orthorhombic Al9Sb5Te6 in #25, temperature: 300 | HSE06 hybrid DFT | lattice thermal conductivity along the most conductive direction at 300 K from the Boltzmann transport equation with HSE06 9.27 W m-1 K-1 | mean lattice contribution to the thermal conductivity at 300 K with all elements monoisotopic (Boltzmann equation, HSE06) 5.26 W m-1 K-1 | relative contribution of four-phonon processes to the scattering of heat-carrying modes at 300 K, from the Boltzmann transport equation with HSE06 12.4 % | κ-weighted median phonon MFP (HSE06, BTE, 300 K) 52.9 nm | lattice thermal conductivity along the a axis at 300 K from the Boltzmann transport equation with HSE06 9.27 W m-1 K-1 | BTE-calculated LTC along the b axis at 300 K using HSE06 3.68 W m-1 K-1
tetragonal Y4Co3Ga16 in #123 | r2SCAN meta-GGA | net magnetic moment μ 0.00 μB per atom
sillimanite (Al2SiO5), temperature: 300 | Boltzmann equation in PET-MAD, on a structure that the potential relaxed and DFT didn't | direction-averaged lattice thermal conductivity at 300 K from the phonon BTE with a machine-learning interatomic potential 17.69 W m-1 K-1 | largest principal value of the lattice thermal conductivity tensor at 300 K (machine learning interatomic potential, phonon BTE) 24.78 W m-1 K-1 | LTC in the most thermally resistive direction at 300 K from the phonon Boltzmann equation with MLIP force constants 13.99 W m-1 K-1 | max/min LTC anisotropy at 300 K (MLIP-BTE) 1.77 | directionally averaged lattice thermal conductivity κ_L of the isotopically pure crystal at 300 K from the phonon BTE with an ML potential 17.73 W m-1 K-1 | mean relative phonon linewidth at 300 K (BTE, machine-learning potential) 0.86 % [experiment: thermal conductivity = 9.1 W/(m K) (sillimanite, dense, approximate)]
tetragonal FeNi2Pt in #123 | phonons alone in PBEsol, with the spins held in order, at 300 K | resistivity due to electron-phonon scattering at 300 K 3.08 micro-ohm cm | phonon-limited electron mean free path at 300 K 49.2 nm
orthorhombic ordered Hg0.25Zn0.75Te in #31, (230)-oriented surface | r²SCAN+rVV10 | specific surface energy 0.34 J m-2
cubic Bi3Co3O11 in #201, gap: HSE06, wavelength: 248, period: 100, width: 30, height: 150 | r²SCAN, with independent particles | optical constant n of the film at a wavelength of 248 nm 2.17 | k_film(248 nm) 1.49
Ge2SiAs in R-3 | r²SCAN+D4 | density 4.59 g/cm3 | signed distance to the hull of all other phases (positive above) 62 meV/atom
hexagonal NaSc3S4 in #186 | r²SCAN+rVV10 | width of the energy window where the principal components of Re ε differ in sign 0.26 eV | CIE 1976 a,b chroma 23 | L* colour parameter 45 | a* 23 | yellowness (b*) 4 | lowest plasma energy ħω_p over all polarisations 1.12 eV
cubic Ag3Ge2Si3P6 in #217, temperature: 900, bands: hse06, carriers: holes, doping: 19 | r²SCAN's bands fitted to HSE06's (with spin-orbit coupling) | electronic band gap used (HSE06 hybrid functional, spin-orbit effects included) 0.86 eV
trigonal TiTeS in #156 | r²SCAN+rVV10 | transport spin polarization (negative if minority spins dominate) 0.00 % | Fermi velocity (RMS average) 2.71 10⁵ m/s | minimum plasma frequency over all directions 0.54 eV | resistivity–mean free path product 53.4 10⁻¹⁶ Ω m² | ρλ figure of merit along the optimum axis 38.4 10⁻¹⁶ Ω m² | resistivity × electron MFP, worst axis 248.2 10⁻¹⁶ Ω m²
trigonal LiMgAlF6 in #163 | DD-r²SCANH | calculated energy gap 14.59 eV
monoclinic RuN3F2 in #12 | r2SCAN meta-GGA | ε_∞ (r2SCAN) 3.57
triclinic Y2Hg9Ge4F24 in #2 | r²SCAN+D4, from the optical spectrum | plasma frequency of the Drude term 4.30 eV
tetragonal HfPN in #129 | DFT (PBEsol) | net magnetic moment μ 0.00 μB per atom
MgS in F-43m | HSEsol | cell volume per atom 22.4 Å³/atom [experiment: MgS (Fm-3m): volume = 17.61 Å³/atom (diffraction)]
orthorhombic NiGaAl2 in #62 | r2SCAN meta-GGA | shear modulus of elasticity 71 GPa | modulus of elasticity in tension 177 GPa
TaNb2Sn in P-4m2 | r2SCAN meta-GGA | shear modulus of elasticity 39 GPa | modulus of elasticity in tension 109 GPa
monoclinic LiAlSiTe4 in #6 | r2SCAN meta-GGA | density 4.33 g/cm3 | signed distance to the hull of all other phases (positive above) 79 meV/atom | atomisation energy per atom 3.16 eV/atom
trigonal LiAlP2S6 in #163 | r²SCAN+rVV10, Reuss's bound at 300 K | bulk modulus (Reuss bound) at 300 K calculated with r²SCAN 20.9 GPa
orthorhombic SnVBO4 in #62, temperature: 300 | Boltzmann equation in PET-OMat, on a structure that the potential relaxed and DFT didn't | direction-averaged lattice thermal conductivity at 300 K from the phonon BTE with a machine-learning interatomic potential 4.83 W m-1 K-1 | largest principal value of the lattice thermal conductivity tensor at 300 K (machine learning interatomic potential, phonon BTE) 5.89 W m-1 K-1 | LTC in the most thermally resistive direction at 300 K from the phonon Boltzmann equation with MLIP force constants 3.90 W m-1 K-1 | max/min LTC anisotropy at 300 K (MLIP-BTE) 1.51 | directionally averaged lattice thermal conductivity κ_L of the isotopically pure crystal at 300 K from the phonon BTE with an ML potential 4.89 W m-1 K-1 | mean relative phonon linewidth at 300 K (BTE, machine-learning potential) 1.84 %
hexagonal TlEu6Ag3Te14 in #193, (11-20)-oriented surface | r²SCAN+rVV10 | work function 4.84 eV
cubic Nd2Ge2O7 in #227 | r2SCAN meta-GGA | ΔH_f -2.70 eV/atom
orthorhombic EuNiIn4 in #63 | r2SCAN meta-GGA | maximum local magnetic moment 6.85 Bohr magnetons | magnetization 0.00 T | abs(P(E_F)) 0.00 % | energy of the lowest non-ferromagnetic order relative to the ferromagnetic state -15 meV per magnetic atom
monoclinic NaSr2Zr2TaN6 in #12, temperature: 300, bands: hse06, carriers: electrons, doping: 19 | phonons at Γ and the response to a field (r²SCAN) | relative permittivity ε_r (static, AMSET input) 305.0 | effective polar optical phonon energy ħω_po 60 meV